Relaxed structures from a DFT study of H on N's site in Si3N4 (P63/m); 2c (on the threefold axis) N site, H relaxed off the site, like an interstitial beside a vacancy

They can include metastable forms, forms that only their symmetry keeps from distorting, and reference structures, such as a clean host or a free molecule. Many lattices were held, and may come from another functional.

A supercell with the defect (1 H, 47 N and 36 Si atoms, charge -2), relaxed in r2SCAN:
84
Lattice="3.8027 -6.5864 5.8111 -7.6053 0 5.8111 -3.8027 -6.5864 -5.8111" pbc="T T T"
N -2.812 -8.756 -2.152
N -6.178 -6.362 -2.196
N -2.426 -4.617 -2.201
N -0.922 -11.199 -0.764
N -8.953 -6.852 -0.752
Si -3.606 -9.222 -0.669
N -5.218 -8.563 -0.727
N -1.441 -6.757 -0.742
Si -6.212 -5.42 -0.734
Si -1.591 -5.057 -0.737
N -4.805 -4.41 -0.748
N -1.4 -1.959 -0.727
H -0.981 -9.193 0.088
Si -0.053 -10.445 0.657
N -7.609 -8.798 0.736
Si -6.027 -8.106 0.745
Si -8.986 -7.758 0.735
Si -1.243 -7.769 0.709
N -6.184 -6.377 0.725
N -2.417 -4.584 0.721
Si -4.009 -3.913 0.71
N -3.823 -2.193 0.709
Si -2.23 -1.51 0.726
N -2.927 -8.599 0.783
N -0.997 -10.96 2.127
Si 1.392 -5.444 2.149
Si -2.394 -11.976 2.154
Si -5.369 -11.654 2.178
N -3.792 -10.955 2.18
Si -3.638 -9.212 2.195
N -5.253 -8.578 2.219
N -8.957 -6.854 2.216
N -1.477 -6.765 2.205
Si -6.22 -5.433 2.19
Si -9.179 -5.135 2.179
Si -1.588 -5.066 2.178
N -7.604 -4.401 2.184
N -4.807 -4.421 2.172
N 0.003 -4.382 2.183
Si 0.201 -2.673 2.196
N -1.384 -1.961 2.177
N -6.194 -11.237 3.631
Si -0.205 -10.494 3.582
N -0.041 -8.771 3.597
Si 1.563 -8.098 3.614
Si -1.432 -7.723 3.624
N -6.193 -6.379 3.644
N 1.356 -6.385 3.615
N -2.409 -4.587 3.641
Si -4 -3.913 3.626
N -6.615 -2.167 3.622
N -3.803 -2.2 3.593
Si -2.22 -1.506 3.627
Si -5.192 -1.182 3.608
Si -7.791 -10.557 3.652
N -7.623 -8.822 3.73
N -2.845 -8.734 3.667
Si -6.044 -8.113 3.691
Si -8.993 -7.77 3.685
Si -5.365 -11.724 5.086
N -3.797 -10.984 5.089
Si -3.676 -9.244 5.112
N -5.261 -8.588 5.13
N -1.427 -6.784 5.09
Si -6.211 -5.439 5.119
Si 1.404 -5.443 5.072
Si -1.567 -5.053 5.087
N -7.603 -4.377 5.079
N -4.813 -4.389 5.072
N 0.025 -4.374 5.104
Si -7.416 -2.665 5.083
N -6.211 -11.485 6.535
N -2.816 -8.761 6.548
Si -1.412 -7.747 6.529
N -6.118 -6.356 6.537
N 1.378 -6.381 6.542
N -2.414 -4.618 6.539
Si -4.006 -3.928 6.54
N -6.607 -2.159 6.543
Si -6.395 -8.297 6.59
Si -3.664 -9.252 7.986
N -5.239 -8.581 8.002
N -1.41 -6.799 7.98
N -4.806 -4.406 7.998

A supercell with the defect (1 H, 119 N and 90 Si atoms, charge -2), relaxed in r2SCAN:
210
Lattice="0 -13.1728 0 -11.408 -6.5864 0 0 0 -14.5277" pbc="T T T"
H -0.956 -9.168 -14.504
Si -0.052 -10.435 -13.888
N -10.018 -18.066 -13.814
N -3.818 -15.363 -13.8
N -6.614 -15.345 -13.794
Si -5.211 -14.331 -13.796
N -2.418 -12.968 -13.803
N -9.916 -12.947 -13.791
N -6.218 -11.203 -13.797
Si -7.809 -10.511 -13.797
N -7.601 -8.797 -13.798
N -10.398 -8.742 -13.805
Si -6.016 -8.111 -13.787
Si -8.974 -7.753 -13.805
Si -1.23 -7.767 -13.831
N -6.183 -6.382 -13.793
N -2.415 -4.579 -13.799
Si -4.006 -3.91 -13.797
Si -2.224 -1.51 -13.805
Si -10.193 -14.881 -13.747
N -2.898 -8.61 -13.75
Si -9.181 -18.297 -12.363
Si -7.46 -15.833 -12.354
Si -10.013 -12.026 -12.375
Si -2.39 -11.97 -12.383
N -0.998 -10.942 -12.413
Si -11.203 -9.259 -12.354
N -1.38 -1.96 -12.354
N -9.035 -15.166 -12.334
N -5.224 -13.374 -12.345
Si -5.378 -11.644 -12.344
N -11.403 -10.966 -12.336
N -8.616 -10.977 -12.332
N -3.795 -10.954 -12.338
Si -3.612 -9.216 -12.342
N -5.227 -8.575 -12.314
N -8.95 -6.841 -12.324
N -1.459 -6.759 -12.322
Si -6.222 -5.425 -12.343
Si -1.589 -5.062 -12.344
N -7.604 -4.395 -12.339
N -4.813 -4.41 -12.34
Si -0.204 -10.485 -10.955
N -10.039 -17.818 -10.914
N -3.812 -15.35 -10.891
N -6.61 -15.342 -10.897
Si -9.825 -14.678 -10.908
Si -5.207 -14.326 -10.9
N -9.996 -12.952 -10.889
N -2.377 -12.942 -10.92
N -6.225 -11.209 -10.886
Si -7.81 -10.507 -10.886
N -10.4 -8.756 -10.893
N -0.018 -8.762 -10.922
N -2.806 -8.743 -10.874
Si -6.029 -8.105 -10.873
Si -8.981 -7.764 -10.882
Si -1.406 -7.717 -10.909
N -6.192 -6.377 -10.882
N -2.424 -4.58 -10.88
Si -4.011 -3.898 -10.891
Si -2.217 -1.496 -10.91
N -7.607 -8.796 -10.843
Si -9.207 -18.244 -9.46
Si -2.41 -12.003 -9.466
N -1.012 -10.981 -9.472
N -1.382 -1.956 -9.451
N -7.614 -17.562 -9.437
Si -7.415 -15.842 -9.447
N -8.998 -15.139 -9.435
N -5.22 -13.379 -9.438
Si -10.031 -12.015 -9.444
Si -5.391 -11.654 -9.438
N -8.623 -11.001 -9.43
N -3.802 -10.975 -9.431
Si -11.209 -9.257 -9.448
Si -3.598 -9.256 -9.435
N -5.185 -8.556 -9.422
N -9.014 -6.797 -9.437
N -1.421 -6.785 -9.43
Si -6.229 -5.424 -9.439
Si -1.596 -5.062 -9.441
N -4.826 -4.401 -9.436
N -0.005 -4.385 -9.428
N -10.039 -17.793 -8
N -3.808 -15.364 -7.985
N -6.599 -15.347 -7.987
Si -9.824 -14.687 -7.987
Si -5.195 -14.33 -7.989
N -10.006 -12.963 -7.983
N -2.39 -12.958 -8.007
N -6.231 -11.205 -7.982
Si -7.817 -10.502 -7.983
Si -0.213 -10.494 -8.014
N -10.397 -8.76 -7.992
N -7.609 -8.784 -7.972
N -2.789 -8.762 -7.977
N -0.007 -8.778 -7.991
Si -6.018 -8.105 -7.978
Si -8.991 -7.745 -7.991
Si -1.389 -7.739 -7.988
N -6.197 -6.378 -7.983
N -2.432 -4.614 -7.98
Si -4.015 -3.909 -7.985
Si -2.216 -1.51 -8
N -1.016 -10.997 -6.553
Si -9.201 -18.242 -6.548
Si -7.406 -15.846 -6.532
N -8.99 -15.142 -6.531
N -5.219 -13.383 -6.533
Si -10.031 -12.02 -6.529
Si -2.419 -12.015 -6.55
Si -5.395 -11.657 -6.532
N -8.625 -11.003 -6.53
N -3.804 -10.979 -6.536
Si -11.205 -9.263 -6.542
Si -3.594 -9.262 -6.525
N -5.178 -8.557 -6.528
N -9.018 -6.795 -6.542
N -1.416 -6.797 -6.528
Si -6.227 -5.43 -6.531
Si -1.596 -5.073 -6.531
N -7.609 -4.392 -6.54
N -4.824 -4.409 -6.531
N -0.005 -4.392 -6.534
N -1.381 -1.968 -6.546
N -10.031 -17.796 -5.095
N -6.599 -15.35 -5.077
Si -9.823 -14.694 -5.07
Si -5.195 -14.334 -5.078
N -10.004 -12.969 -5.077
N -2.398 -12.968 -5.101
N -6.229 -11.207 -5.08
Si -7.815 -10.507 -5.077
Si -0.209 -10.506 -5.092
N -10.395 -8.764 -5.091
N -7.605 -8.79 -5.092
N -2.787 -8.769 -5.072
N -0.005 -8.788 -5.082
Si -6.014 -8.11 -5.075
Si -8.987 -7.75 -5.094
Si -1.386 -7.747 -5.07
N -6.194 -6.384 -5.082
N -2.43 -4.622 -5.08
Si -4.012 -3.915 -5.077
N -3.809 -2.198 -5.086
Si -2.217 -1.518 -5.091
Si -9.185 -18.251 -3.641
Si -7.413 -15.845 -3.615
N -8.997 -15.147 -3.621
N -5.228 -13.387 -3.629
Si -10.027 -12.028 -3.612
Si -2.422 -12.024 -3.637
Si -5.389 -11.661 -3.625
N -8.619 -11.011 -3.629
N -3.801 -10.982 -3.639
N -1.009 -11.019 -3.649
Si -11.206 -9.267 -3.635
Si -3.59 -9.265 -3.608
N -5.175 -8.558 -3.628
N -9 -6.805 -3.649
N -1.415 -6.803 -3.622
Si -6.221 -5.435 -3.625
Si -1.592 -5.077 -3.622
N -7.598 -4.394 -3.646
N -4.82 -4.416 -3.629
N -0.001 -4.396 -3.639
N -1.383 -1.972 -3.641
N -10.001 -17.818 -2.195
N -3.825 -15.373 -2.181
N -6.623 -15.339 -2.158
Si -5.21 -14.333 -2.165
N -9.999 -12.97 -2.168
N -2.447 -12.987 -2.205
N -6.214 -11.21 -2.174
Si -7.802 -10.513 -2.175
Si -0.19 -10.549 -2.176
N -10.394 -8.758 -2.193
N -7.593 -8.803 -2.215
N -2.795 -8.765 -2.158
Si -6.012 -8.113 -2.171
Si -8.97 -7.771 -2.202
N -6.186 -6.385 -2.176
N -2.421 -4.585 -2.186
Si -4.013 -3.915 -2.173
Si -2.231 -1.525 -2.186
Si -9.829 -14.701 -2.137
N -0.012 -8.809 -2.148
Si -1.389 -7.748 -2.143
N -0.924 -11.193 -0.782
N -8.944 -6.847 -0.761
N -1.439 -6.748 -0.753
Si -9.171 -18.305 -0.735
Si -7.474 -15.833 -0.699
N -9.059 -15.175 -0.693
N -5.22 -13.377 -0.721
Si -10.01 -12.034 -0.686
Si -2.394 -12.032 -0.74
Si -5.366 -11.645 -0.716
N -11.396 -10.964 -0.734
N -8.613 -10.984 -0.732
N -3.773 -10.967 -0.716
Si -11.201 -9.255 -0.73
Si -3.587 -9.229 -0.67
N -5.201 -8.574 -0.722
Si -6.22 -5.429 -0.718
Si -1.582 -5.05 -0.725
N -7.599 -4.398 -0.731
N -4.811 -4.42 -0.721
N -1.384 -1.961 -0.735

A supercell with the defect (1 H, 47 N and 36 Si atoms, charge -2), relaxed in HSE06:
84
Lattice="3.7991 -6.5802 5.8041 -7.5982 0 5.8041 -3.7991 -6.5802 -5.8041" pbc="T T T"
N -6.171 -6.358 -2.191
N -2.426 -4.611 -2.196
N -2.807 -8.748 -2.147
N -0.924 -11.185 -0.758
Si -3.598 -9.215 -0.665
N -5.21 -8.556 -0.723
N -8.944 -6.845 -0.749
N -1.438 -6.747 -0.739
Si -6.208 -5.416 -0.731
Si -1.59 -5.049 -0.735
N -4.802 -4.407 -0.747
N -1.399 -1.959 -0.725
H -0.98 -9.168 0.048
Si -0.053 -10.436 0.656
N -7.602 -8.79 0.737
Si -6.02 -8.1 0.746
Si -1.239 -7.764 0.706
Si -8.976 -7.749 0.737
N -6.179 -6.372 0.726
N -2.416 -4.578 0.723
Si -4.007 -3.909 0.711
N -3.82 -2.192 0.71
Si -2.228 -1.512 0.727
N -2.917 -8.595 0.786
N -0.998 -10.949 2.123
Si 1.39 -5.44 2.149
Si -2.392 -11.967 2.154
Si -5.364 -11.642 2.177
N -3.788 -10.945 2.18
Si -3.632 -9.205 2.196
N -5.245 -8.57 2.219
N -8.948 -6.847 2.217
N -1.473 -6.76 2.201
Si -6.216 -5.429 2.189
Si -9.17 -5.129 2.179
Si -1.586 -5.061 2.176
N -7.597 -4.396 2.183
N -4.804 -4.418 2.171
N 0.003 -4.378 2.182
Si -7.46 -2.663 2.174
Si 0.204 -2.671 2.196
N -1.381 -1.96 2.176
N -6.19 -11.227 3.629
Si -0.207 -10.483 3.578
N -0.042 -8.763 3.592
Si 1.56 -8.093 3.61
Si -1.43 -7.715 3.62
N -6.187 -6.373 3.642
N 1.357 -6.381 3.613
N -2.407 -4.584 3.638
Si -3.997 -3.91 3.623
N -6.61 -2.163 3.619
N -3.799 -2.199 3.591
Si -2.217 -1.507 3.625
Si -5.186 -1.18 3.605
Si -7.785 -10.545 3.651
N -7.613 -8.814 3.726
N -2.842 -8.724 3.666
Si -6.037 -8.106 3.689
Si -8.982 -7.763 3.686
Si -5.36 -11.711 5.082
N -3.794 -10.973 5.085
Si -3.672 -9.236 5.109
N -5.257 -8.581 5.129
N -1.425 -6.777 5.085
Si -6.207 -5.435 5.115
Si 1.401 -5.44 5.068
Si -1.566 -5.047 5.082
N -7.595 -4.372 5.075
N -4.809 -4.386 5.068
N 0.025 -4.371 5.1
Si -7.407 -2.662 5.079
N -6.206 -11.475 6.53
N -2.813 -8.752 6.542
Si -1.41 -7.739 6.522
N -6.114 -6.352 6.532
N 1.377 -6.378 6.536
N -2.412 -4.613 6.533
Si -4.004 -3.924 6.535
N -6.6 -2.156 6.537
Si -6.391 -8.287 6.583
N -5.237 -8.577 7.991
N -1.408 -6.791 7.972
N -4.802 -4.402 7.991

A supercell with the defect (1 H, 47 N and 36 Si atoms, charge -2), relaxed in PBEsol:
84
Lattice="3.8129 -6.6042 5.8211 -7.6259 0 5.8211 -3.8129 -6.6042 -5.8211" pbc="T T T"
N -2.808 -8.779 -2.152
N -6.194 -6.39 -2.199
N -2.44 -4.618 -2.203
N -0.932 -11.242 -0.76
N -8.969 -6.86 -0.75
N -4.826 -4.425 -0.751
Si -3.601 -9.252 -0.665
N -5.222 -8.597 -0.724
N -1.441 -6.759 -0.737
Si -6.234 -5.444 -0.734
Si -1.599 -5.054 -0.736
N -1.399 -1.972 -0.728
H -0.981 -9.2 0.011
Si -0.064 -10.466 0.652
N -7.63 -8.822 0.741
Si -6.037 -8.14 0.749
Si -9.002 -7.767 0.741
Si -1.242 -7.789 0.709
N -6.202 -6.405 0.728
N -2.43 -4.582 0.725
Si -4.032 -3.921 0.712
N -3.834 -2.199 0.71
Si -2.233 -1.527 0.73
N -2.919 -8.622 0.791
N -1.011 -10.986 2.123
Si -2.406 -12.018 2.159
Si -5.387 -11.675 2.184
N -3.801 -10.985 2.187
Si -3.636 -9.241 2.205
N -5.26 -8.612 2.228
N -8.974 -6.864 2.229
N -1.478 -6.774 2.205
Si -6.244 -5.458 2.196
Si 1.386 -5.467 2.155
Si -9.206 -5.138 2.187
Si -1.596 -5.068 2.183
N -7.623 -4.412 2.192
N -4.83 -4.436 2.177
N 0.004 -4.394 2.188
Si -7.477 -2.674 2.181
Si 0.215 -2.681 2.203
N -1.38 -1.975 2.183
N -6.217 -11.261 3.64
Si -0.218 -10.52 3.586
N -0.043 -8.794 3.599
Si 1.569 -8.133 3.62
Si -1.43 -7.734 3.629
N 1.352 -6.414 3.622
N -2.421 -4.59 3.649
Si -4.022 -3.922 3.634
N -6.625 -2.168 3.63
N -3.813 -2.207 3.6
Si -2.221 -1.522 3.637
Si -5.198 -1.176 3.616
Si -7.822 -10.586 3.664
N -7.64 -8.849 3.742
N -2.844 -8.753 3.679
Si -6.055 -8.146 3.703
Si -9.008 -7.784 3.703
N -6.211 -6.407 3.654
Si -5.381 -11.743 5.098
N -3.805 -11.013 5.1
Si -3.676 -9.271 5.126
N -1.428 -6.792 5.099
Si -6.239 -5.463 5.13
Si 1.398 -5.472 5.083
Si -1.575 -5.056 5.097
N -7.622 -4.386 5.091
N -4.838 -4.405 5.084
N 0.026 -4.387 5.115
Si -7.424 -2.671 5.094
N -5.272 -8.622 5.15
Si -1.408 -7.758 6.541
N -6.235 -11.509 6.551
N -2.813 -8.783 6.562
Si -6.414 -8.321 6.603
N -6.145 -6.392 6.551
N 1.375 -6.411 6.556
N -2.427 -4.622 6.553
Si -4.029 -3.937 6.555
N -6.615 -2.16 6.557
N -5.251 -8.616 8.011
N -1.41 -6.807 7.995
N -4.83 -4.422 8.015
